Ni2GeAs (P-6m2) / DFT-LDA / modulus of elasticity in shear 62 GPa / elastic modulus 165 GPa
(001) FeNiP surface (Pnma, no. 62) / DFT (r2SCAN) / E_surf 1.6 J m⁻²
zinc disulfate (ZnS2O7) (P2_1/c, no. 14) / DFT (r2SCAN) / density ρ 2.76 g cm⁻³ / decomposition energy ΔE_d (compound minus competing phases) 14 meV/atom / atomisation energy per atom 4.15 eV/atom
potassium ditungstate (K2W2O7) (Cmc2_1, no. 36) / DFT (r2SCAN) / density ρ 5.65 g cm⁻³ / decomposition energy ΔE_d (compound minus competing phases) 6 meV/atom / atomisation energy per atom 5.80 eV/atom
CuO6Sr3 (P2_1/c, no. 14) / r²SCAN+U+rVV10 / volume per atom 14 Å³/atom
BaNb2O4 (Pbcm, no. 57), point defect H(i) / the study of a defect (r²SCAN, against HSE06's band edges) / defect formation energy at mid-gap under the most favorable growth conditions 0.68 eV
Ge5O(AsO4)6 (R-3) / DFT (r2SCAN) / magnetic moment 0.0 μB per atom
C3Ce4N (Pm-3m, no. 221) / DFT (r2SCAN) / calculated VBM–CBM gap 0.0 eV
sodium metazirconate (Na2ZrO3) (Fddd, no. 70) / DFT (r2SCAN) / modulus of elasticity in shear 63 GPa / elastic modulus 157 GPa
(113) AgCu3La4O4Se4 surface (P-42m, no. 111) / DFT (r2SCAN) / E_surf 0.7 J m⁻²
O7Tl2V2 (P2_1/c, no. 14) / r²SCAN+U / incompressibility 34 GPa
Hf2N2Te (Immm) / hybrid DFT (HSE06) / calculated min. direct gap 1.64 eV
Ba2NbNiO6 (P6_3/mmc, no. 194) / r²SCAN+U / largest atom-resolved magnetic moment 1.72 Bohr magnetons / μ_0M 0.00 T / E(lowest non-FM order) − E(FM) -2 meV per magnetic atom
PbCu16Al16Te15S16 (P1) / B3LYP / volume per atom 24 Å³/atom
Cs3Ti5O11 (P21/m) / DFT (r2SCAN) (remark: the magnetic order is undecided) / magnetic moment 0.0 μB per atom
La2O6W (P2_12_12_1, no. 19) / r²SCAN+U / modulus of elasticity in shear 47 GPa / elastic modulus 126 GPa
BaRu6O12 (P4/n) / DFT (r2SCAN) / modulus of elasticity in shear 52 GPa / elastic modulus 139 GPa
Au4Y (I4/m, no. 87) / DFT (r2SCAN) / heat of formation -0.6 eV/atom
C4K2N4Ni (P2_1/c, no. 14) / DFT (r2SCAN) / modulus of elasticity in shear 5 GPa / elastic modulus 13 GPa
Rh3Ru (Pm-3m, no. 221) / DFT (r2SCAN) / density ρ 12.46 g cm⁻³ / decomposition energy ΔE_d (compound minus competing phases) 44 meV/atom / atomisation energy per atom 5.62 eV/atom / DOS at the Fermi level 1.14 per eV per atom
(001) AlPt5Si surface (P4/mmm, no. 123) / DFT (r2SCAN) / E_surf 2.0 J m⁻²
natisite-type GeLi2O5Ti / r²SCAN+rVV10 / modulus of elasticity in shear 58 GPa / elastic modulus 147 GPa
F10TlY3 (Fm-3m, no. 225) / DFT (r2SCAN) / volume per atom 14 Å³/atom
Ag12BrF71V12 (Pm, no. 6) / hybrid DFT (HSE06) / calculated E_g^SOC 1.61 eV
Bi2O4Sr (P2_1/m, no. 11) / r²SCAN+rVV10 / heat of formation -1.8 eV/atom
La2O6TiV (P2_1/c, no. 14), point defect v(O)⁰ / DFT (r2SCAN) / change in total supercell magnetisation on introducing a vacancy 0.00 Bohr magnetons
zirconium oxide (ZrO2) (Pnma, no. 62) / DFT (r2SCAN) / volume per atom 14 Å³/atom [measured: ZrO2 (P21/c): volume 11.70 Å³/atom (diffraction)]
Co7Ni (Fm-3m, no. 225) / DFT (r2SCAN) / modulus of elasticity in shear 95 GPa / elastic modulus 247 GPa
N3OV3 (I-4, no. 82) / DFT (r2SCAN) / heat of formation -1.4 eV/atom
Heusler Rh2MnGe (Fm-3m) / DFT (r2SCAN) / largest atom-resolved magnetic moment 3.87 Bohr magnetons / μ_0M 1.06 T / Fermi-level spin polarization magnitude 83 % / E(lowest non-FM order) − E(FM) 150 meV per magnetic atom [measured: saturation moment per atom 1.07 μB (L2_1)]
MoO12Y6 (R-3, no. 148) / hybrid DFT (HSE06) / calculated VBM–CBM gap 3.8 eV
PdScSn (F-43m, no. 216) / DFT (PBEsol) / incompressibility 105 GPa